PET-OMAD-S (machine-learned potential) gives Ga3PBiSb (P3m1) a volume of 26.5 Å³/atom.
DFT-PBEsol gives Hf2TiCN2 (P3m1, trigonal) (remark: doubtful: it includes the strain energy of another functional's geometry) a formation energy of -1.79 eV/atom.
PET-OMat-S (machine-learned potential) predicts that beta-SbO2 (C2/c) (-0.8% uniaxial strain along [001]) has a volume of 13.4 Å³/atom. As measured, unstrained SbO2 (C2/c) has a volume of 12.66 Å³/atom (diffraction).
DFT-PBEsol gives Nb3V3C4 (P4mm) (at 2.5 GPa) a volume of 11.5 Å³/atom.
hybrid DFT (HSE06) predicts that La2Co2O3Se2 (I4/mmm) (spins alternating (101) planes) has a net magnetic moment of 0.00 μB/atom.
DFT-PBE gives Zr6TaNi6B8 (P6/m, hexagonal) a net magnetic moment of 0.00 μB/atom.
LAK gives Sn2GeC (Pm, monoclinic) a density of states within about 0.4 eV of the Fermi level of 0.288 states/eV per atom.
SevenNet-l3i5+D3(BJ) (machine-learned potential) gives Li6NBr3 (Fm-3m, cubic) a formation energy of -1.19 eV/atom.